DFT results

## LaBiFe2O6 (space group R3), -3% (11-20) biaxial strain
PBE results
average volume per atom: 12 Å³ per atom

## ordered In0.5Ga0.5N (space group Pmc2_1)
GFN1-xTB (tight binding) results
average volume per atom: 15 Å³ per atom

## cubic GeTe
r2SCAN results
average volume per atom: 27 Å³ per atom
experiment: volume 27.16 Å³/atom (diffraction)

## Ga3Al3As5Sb (space group P3m1), -1.5% (10-10) biaxial strain
GFN1-xTB (tight binding) results
average volume per atom: 23 Å³ per atom